DFT results

| compound | space group | case | method | remark | atomic volume [Å^3/atom] | experiment |
|---|---|---|---|---|---|---|
| ThReB4 | Cmmm | biaxially strained by +2% in the (001) plane | DFT (r2SCAN) | - | 11.5 | - |
| Ge5Sn | P-62m | - | GFN1-xTB (tight binding) | - | 25.4 | - |
| CdGeP2 | R3m | biaxially strained by -3% in the (0001) plane | DFT (LDA) | - | 21.4 | unstrained CdGeP2 (I-42d): volume 22.15 Å³/atom (diffraction) |
| Ga5AlAs3Sb3 | P3m1 | - | DFT (PBE) | - | 26.8 | - |
| In5GaN6 | Pmm2 | - | MACE-MPA-0 (machine-learned potential) | - | 15.4 | - |
| WC-type MoN | P-6m2 | +1% axial strain in the [1-100] direction | PET-MAD-S 1.6 (machine-learned potential) | - | 10.1 | unstrained MoN (P63mc): volume 10.01 Å³/atom (diffraction) |
| Na2MoO4 | Fd-3m | biaxially strained by +1% in the (001) plane | CHGNet 0.3.0 (machine-learned potential) | - | 14.3 | unstrained Na2MoO4 (Fd-3m): volume 13.50 Å³/atom (298 K, diffraction) |
| T2-V5B2Si | - | +1% axial strain in the [001] direction | MACE-MPA-0 (machine-learned potential) | - | 11.4 | unstrained V5B2Si (I4/mcm): volume 11.38 Å³/atom (diffraction) |
| TiC | P63mc | - | DFT (PBEsol) | - | 11.5 | TiC (Fm-3m): volume 10.13 Å³/atom (diffraction) |
| ZrTi2N3 | Immm | biaxially strained by -0.5% in the (001) plane | PET-OMAD-S (machine-learned potential) | - | 10.1 | - |
| AuAgMg2 | Fm-3m | - | MACE-MPA-0 (machine-learned potential) | - | 18.1 | - |
| RbV2F7 | Cmmm | - | PBE+U | - | 13.8 | - |
| PtNiSi2 | Pmn21 | - | DFT (PBE) | - | 13.9 | - |
| CdZnSeTe | P3m1 | - | WC | - | 28.6 | - |
| LaB6 | Pm-3m | - | DFT (PBE) | - | 10.2 | volume 10.26 Å³/atom (diffraction) |
| Sr2WO5 | Pnma | - | DFT (PBE) | - | 14.2 | - |
| Cs2SBrF6 | Fm-3m | - | DFT (r2SCAN) | - | 21.5 | - |
| MgGe2TiO5 | P3m1 | - | r²SCAN+rVV10 | - | 14.1 | - |
| GeSi3O8 | P2/m | biaxially strained by +1% in the (010) plane | DFT (PBEsol) | - | 8.4 | - |
| TiTaNb2Ni8 | R3m | - | PET-OMat-S (machine-learned potential) | - | 12.8 | - |
| Ni2AlAs | Pmc21 | biaxially strained by +3% in the (100) plane | PW91 | - | 14.0 | - |
| PbHfO3 | I4/m | - | DFT (PBEsol) | - | 16.6 | PbHfO3 (Pbam): volume 14.12 Å³/atom (diffraction) |
| InGa2P3 | R3 | - | PET-MAD-S 1.6 (machine-learned potential) | - | 22.0 | - |
| GaAl2AsSb2 | P3m1 | - | DFT (PBE) | - | 27.9 | - |
| HfWO5 | Pmn21 | biaxially strained by -1% in the (010) plane | DFT (LDA) | - | 13.6 | - |
| FeSbS2Te2 | P-6m2 | - | DFT (PBEsol) | - | 21.5 | - |
| Au4O3S3 | C2 | biaxially strained by +1% in the (001) plane | DFT (LDA) | - | 16.4 | - |
| ZrPtSe4 | P2/m | at 1.5 GPa | GFN1-xTB (tight binding) | doubtful: it relaxed to a cell whose proportions differ from the given one's by over 8% | 20.9 | - |
| MgCd2SeTe2 | Cm | - | r²SCAN+D4 | - | 32.0 | - |
| FeCoPtNi | Pmm2 | - | DFT (PBEsol) | - | 11.9 | - |
| Rb3CsCl3I | Pm-3m | - | DFT (PBE) | - | 43.6 | - |
| Cu3Au-type PtCu3 | - | - | DFT (PBE) | - | 13.0 | - |